First-principles data

[ensemble Monte Carlo (on r2SCAN's valleys corrected by HSE06)] SbAsTe3 (space group C2/m): drop in electron drift velocity from its peak to its value at twice the peak field = 11 %, electron peak velocity v_peak = 0.62 10⁷ cm/s, electric field to reach 90% of the maximum electron drift velocity = 16 kV/cm, Monte Carlo electron mobility along the field = 510 cm2/V·s, average energy per electron in an electric field of 100 kV/cm = 0.253 eV, mean electron velocity over the first 50 nm of travel (E = 100 kV/cm) = 0.73 10⁷ cm/s
[r2SCAN] Ca3YPd4 (space group Pm): bulk modulus K = 61 GPa
[r2SCAN+rVV10] HgBi2 (space group P-3m1): density = 10.64 g/cm³, decomposition energy (negative if stable) = 59 meV/atom, cohesive energy = 1.86 eV atom⁻¹, DOS at EF = 0.28 per eV per atom
[r2SCAN+rVV10] aluminum telluride(111) surface (space group Cc) (remark: may be polar): E_surf = 0.52 J m⁻²
[r2SCAN] Na2HgO2 (space group I4/mmm): e-ph coupling parameter for 0.05 excess electrons per atom using the r²SCAN functional = 0.216, r2SCAN logarithmically averaged phonon energy ħω_log with 0.05 added electrons per atom = 22.3 meV, r2SCAN-based critical temperature for superconductivity in anisotropic theory under n-type doping of 0.05 electrons per atom = 0.0 K, r2SCAN-calculated critical temperature for superconductivity at an electron doping level of 0.05 per atom = 0.0 K
[r2SCAN+rVV10] inverse spinel magnesium indium oxide (space group Imma): computed electronic band gap = 2.01 eV
[r2SCAN] NiSc7Br12 (space group R-3) (remark: the magnetic order is undecided): maximum magnetic moment on an individual atom = 0.52 μB, saturation magnetic polarisation Js = 0.02 T, energy of the lowest non-ferromagnetic order relative to the ferromagnetic state = 0.0 meV per magnetic atom
[r2SCAN] IrPt2Au (space group P4/mmm): net spin moment = 0.00 Bohr magnetons per atom
[r2SCAN] SrIn5 (space group P6/mmm): bulk resistivity at room temperature = 42.0 micro-ohm cm
[r2SCAN] YZr5N4 (space group C2/m): net spin moment = 0.00 Bohr magnetons per atom
[HSE06] gallium vanadate (space group I-4): computed smallest direct gap = 5.10 eV, computed Eg (with SOC) = 4.93 eV
[r2SCAN] gupeiite (triiron silicide), (331)-oriented surface: E_vac − EF = 4.34 eV
[r2SCAN+rVV10] NaCl-type mercury telluride: smallest eigenvalue of the plasma frequency tensor = 6.38 eV, intermediate principal plasma energy normalized to the largest = 1, planar-surface αs = 38 %, visible light transmittance of a film 200 nm thick = 0.00 %, plasmonic FOM (−Re ε/Im ε) at 555 nm = 0.00, reflectance at 555 nm = 61 %
[r2SCAN] Y3MgRh4 (space group R-3m): density = 7.80 g/cm³, decomposition energy (negative if stable) = -1 meV/atom, cohesive energy = 5.28 eV atom⁻¹, DOS at EF = 0.34 per eV per atom
[r2SCAN+U] Mg4VO5 (space group R-3m): enthalpy of formation = -2.87 eV atom⁻¹
[r2SCAN+rVV10] La6CoTl2 (space group Amm2): net spin moment = 0.00 Bohr magnetons per atom
[r2SCAN+rVV10] InSb2Te (space group P-3m1): mean atomic volume = 34.0 Å³ per atom
[an optimally tuned hybrid (PBE-based, with a spin-orbit correction)] Cd2GeI6 (space group R-3m): excess of the minimum direct energy gap over Eg as predicted by the optimally tuned hybrid = 0.21 eV
[r2SCAN] defect chalcopyrite zinc aluminum telluride: mean atomic volume = 31.1 Å³ per atom
[Boltzmann equation in r2SCAN] beta-barium tetraborate: fraction of the phonon thermal conductivity carried by interband tunneling at 600 K (r2SCAN BTE) = 20.40 %, mean relative phonon linewidth at 600 K (BTE, r2SCAN) = 2.11 %, average κL (r2SCAN, 600 K) = 5.88 W/m·K
[r2SCAN] 2Ha-tantalum diselenide, wavelength: 775, thickness: 10: CIE a* = -4, color coordinate b* = -5, CIELAB chroma = 7, planar-surface αs = 70 %, visible light transmittance of a film 10 nm thick = 65 %, width of the photon-energy interval showing hyperbolic behaviour = 0.47 eV
[r2SCAN] copper magnesium tin sulfide (space group I-42m): optical dielectric constant = 7.68
[HSE06] Ge5As2Te8 (space group P-3m1): computed smallest direct gap = 0.36 eV
[PBEsol] Hf3SnC (space group Cmcm): density = 12.43 g/cm³, decomposition energy (negative if stable) = -32 meV/atom, DOS at EF = 0.42 per eV per atom
[r2SCAN+rVV10] Al4BiAs3 (space group P-43m): shear modulus G = 39 GPa, Young's modulus of elasticity = 97 GPa
[Boltzmann equation in r2SCAN] YSbO4 (space group P-1): fraction of the phonon thermal conductivity carried by interband tunneling at 300 K (r2SCAN BTE) = 7.72 %, κL anisotropy (max/min) at 300 K from the r²SCAN phonon BTE = 1.49, smallest principal value of the lattice thermal conductivity tensor at 300 K calculated with the r²SCAN functional = 4.34 W/m·K, mean relative phonon linewidth at 300 K (BTE, r2SCAN) = 1.49 %, r2SCAN BTE lattice thermal conductivity at 300 K, averaged over x, y and z = 5.61 W/m·K
[r2SCAN+U] manganese(II) arsenate (space group I-4): enthalpy of formation = -1.82 eV atom⁻¹; vs experimental value: Mn3(AsO4)2 (phase not stated): formation enthalpy -2366.3 kJ/mol (single crystal, 298.15 K)
[r2SCAN] TiNb2C3 (space group P-3m1): bulk modulus K = 295 GPa
[r2SCAN] PtSiSb (space group Pbca): shear modulus G = 86 GPa, Young's modulus of elasticity = 212 GPa
[r2SCAN] SrZn2Sb2 (space group P-3m1): mean atomic volume = 27.2 Å³ per atom; vs experimental value: volume 27.06 Å³/atom (diffraction)
[r2SCAN, with independent particles] Mn7Pd9 (space group I4/mmm): imaginary part of the film's refractive index at 248 nm = 2.22, n (film, λ = 248 nm) = 1.27
[r2SCAN] Ag2BeGeO4 (space group I-4): κL along the highest-κ direction at 300 K (r2SCAN, BTE) = 1.94 W/m·K, isotopically pure average lattice thermal conductivity at 300 K (r2SCAN, BTE) = 1.71 W/m·K, fractional four-phonon contribution to the inverse lifetime of heat-carrying phonons at 300 K from Boltzmann transport theory at the r2SCAN level = 32.6 %, thermal-conductivity-weighted median phonon mean free path at 300 K from r2SCAN BTE calculations = 3.8 nm, lattice contribution to the thermal conductivity along a at 300 K (Boltzmann transport, r2SCAN functional) = 1.94 W/m·K, b-axis lattice thermal conductivity at 300 K from the Boltzmann transport equation with r2SCAN = 1.94 W/m·K